Simulation summary

| Crystal | Symmetry | Case | expt. | Theory | Remark | Top optical phonon [cm-1] |
|---|---|---|---|---|---|---|
| trigonal Sc₂Ge₂S₅ | P-3m1 | - | - | DFT (LDA) | without LO-TO splitting | 363 |
| orthorhombic SnTi₂Ba₃O₉ | Cmmm | - | - | DFT (PBE) | without LO-TO splitting | 688 |
| Mo5B6 | Cmmm | - | - | DFT (PBEsol) | without LO-TO splitting | 783 |
| α-Mg | - | +2.25% uniaxial deformation along [11-20], cell otherwise fixed | unstrained Mg (hcp, P63/mmc): highest zone-centre phonon = 7.23 THz, or 241 cm⁻¹ (290 K, Γ3+ mode, from force-constant fit to measured phonon data) | DFT (PBEsol) | without LO-TO splitting | 250 |
| HfN | P63/mmc | - | - | MACE-MPA-0 (machine-learned potential) | without LO-TO splitting | 578 |
| hexagonal TaB₂ | - | (0001) biaxial strain, ε = -0.75% | - | DFT (LDA) | without LO-TO splitting | 865 |
| tiemannite (HgSe) | - | (001) biaxial strain, ε = +0.75% | unstrained HgSe (F-43m): highest zone-centre phonon = 133 cm⁻¹ (90 K, Raman scattering) | DFT (PBEsol) | without LO-TO splitting | 126 |
| LiInO2 | P4/nmm | +1.5% biaxial strain in the (001) plane | - | PBE+D3(BJ) | without LO-TO splitting | 695 |
| WMo2 | P-3m1 | - | - | DFT (r2SCAN) | without LO-TO splitting | 242 |
| orthorhombic MgSiAs₂ | Pna2₁ | - | - | PET-OMAD-S (machine-learned potential) | without LO-TO splitting | 400 |
| α-AlLiO₂ | R-3m | (0001) biaxial strain, ε = +2% | - | rigid-ion Morse (force field) | without LO-TO splitting | 826 |
| zinc-blende GaP | F-43m | ε_[110] = +1%, uniaxial | unstrained GaP (F-43m): highest zone-centre phonon = 366 cm⁻¹ (300 K, infrared reflectivity) | DFT (r2SCAN) | without LO-TO splitting | 362 |
| tetragonal AlCuPt₂ | I-4m2 | - | - | EAM (force field) | without LO-TO splitting | 283 |
| tetragonal NbFeCa₂O₆ | P4/mmm | - | - | CHGNet 0.3.0 (machine-learned potential) | without LO-TO splitting | 734 |
| hexagonal Fe₇Si₄ | P-6m2 | - | - | PET-OMat-S (machine-learned potential) | without LO-TO splitting | 423 |
| L12 Pd₃La | Pm-3m | -3% (001) biaxial strain, out-of-plane dimension fixed | - | DFT (PBE) | without LO-TO splitting | 178 |
| tetragonal HfSiZr₂O₈ | I-42m | - | - | MACE-MPA-0 (machine-learned potential) | without LO-TO splitting | 765 |
| tetragonal Ti₂PtRh | P4/mmm | - | - | SevenNet-l3i5 (machine-learned potential) | without LO-TO splitting | 254 |
| orthorhombic Al₂GaAsSb₂ | Imm2 | - | - | DFT (PBEsol) | without LO-TO splitting | 347 |
| rhombohedral TiMg₂GeO₆ | R3 | - | - | MACE-MPA-0+D3(BJ) (machine-learned potential) | without LO-TO splitting | 701 |
| CuInSe2 | R3m | - | CuInSe2 (I-42d): highest zone-centre phonon = 212 cm⁻¹ (unpolarised far-infrared reflectivity) | PET-OMat-S (machine-learned potential) | without LO-TO splitting | 218 |
| Cs5Cl4I | P4/mmm | - | - | PET-OMAD-S (machine-learned potential) | without LO-TO splitting | 145 |
| Sc4GaN5 | I4/mmm | - | - | DFT (PBE) | without LO-TO splitting | 674 |
| orthorhombic PtCo₂Mn | Pmm2 | - | - | PET-OMat-S (machine-learned potential) | without LO-TO splitting | 236 |
| NiAs-type NiTe | P63/mmc | -3% uniaxial strain along [0001] | - | PET-OMat-S (machine-learned potential) | without LO-TO splitting | 226 |
| tetragonal GeO₂ | - | - | highest zone-centre phonon = 870 cm⁻¹ (rutile, B2g Raman) | PET-OMat-S (machine-learned potential) | without LO-TO splitting | 779 |
| orthorhombic Ga₂WB₂ | Imm2 | - | - | PET-OMat-S (machine-learned potential) | without LO-TO splitting | 788 |
| orthorhombic ReVTi | Imma | - | - | PET-OMAD-S (machine-learned potential) | without LO-TO splitting | 396 |
| C15 ZrV2 | Fd-3m | +1.2% biaxial strain in the (001) plane | - | DFT (r2SCAN) | without LO-TO splitting | 223 |
| LiCaN | Pnma | -1% biaxial strain in the (001) plane | - | DFT (PBEsol) | without LO-TO splitting | 645 |
| HgS | P63mc | +0.75% biaxial strain in the (0001) plane | unstrained HgS (P3121): highest zone-centre phonon = 342 cm⁻¹ (Raman and infrared spectroscopy) | DFT (PBEsol) | without LO-TO splitting | 281 |
| zinc-blende TaN | F-43m | - | - | SevenNet-0 (machine-learned potential) | without LO-TO splitting | 201 |